Simulation summary

compound, symmetry, case, method, remark, result, experiment
RbFeCl₃, P6₃/mmc, -, r2SCAN+rVV10, -, largest local magnetic moment (spin contribution) 3.538 μB, "ordered moment 2 μB (for Fe, 1.6 K, neutron powder diffraction)"
Al₄BAs₄Sb, P1, "Pb replacing Al (site 1 of 4), 1 out of 12", rev-vdW-DF2, -, substitution energy E_sub 1.96 eV, -
Al₂NP, R3m, "(112̄0) surface, t_film = 6.9 Å", PBEsol+D3(BJ), -, calculated band gap E_g 1.33 eV, -
ScFeGe, P31m, -, LDA, -, average DOS within approximately ±0.4 eV of the Fermi level 0.931 states/eV per atom; spin polarization ratio near the Fermi energy -42.99 %; largest local magnetic moment (spin contribution) 2.286 μB, "ScFeGe (P-62m): ordered moment 0.53 μB (for Fe, at 4 K, by neutron diffraction, on a single crystal)"
Bi2BrI5, Cm, -, r2SCAN+rVV10, doubtful: it includes the strain energy of another functional's geometry, heat of formation -0.85 eV per atom, -
ordered NiGe₀.₅Si₀.₅, P2₁/m, "(010) surface, t_film = 10.1 Å", PBEsol, -, work function 4.77 eV, -
ordered MgSi₀.₅Ge₀.₅O₃, R3, -, revPBE+D3(BJ), doubtful: the cell isn't fully relaxed, calculated band gap E_g 4.51 eV, -
HfVSi, P4/nmm, "(100) surface, t_film = 3.6 Å", LDA, -, work function 4.18 eV, -
Al₅GaN₆, P31m, "(101̄0) surface, t_film = 9.4 Å", LDA, -, calculated band gap E_g 2.91 eV, -
VOCl, Pmmn, "free-standing 2D crystal, 2 layers thick", rev-vdW-DF2, -, work function 5.37 eV, -
ZrWSi, Ima2, -, WC, -, average DOS within approximately ±0.2 eV of the Fermi level 0.546 states/eV per atom, -
LiAg₂Cu₂Cl₅, Cm, -, PBE, -, mean atomic volume 21.8 Å3/atom, -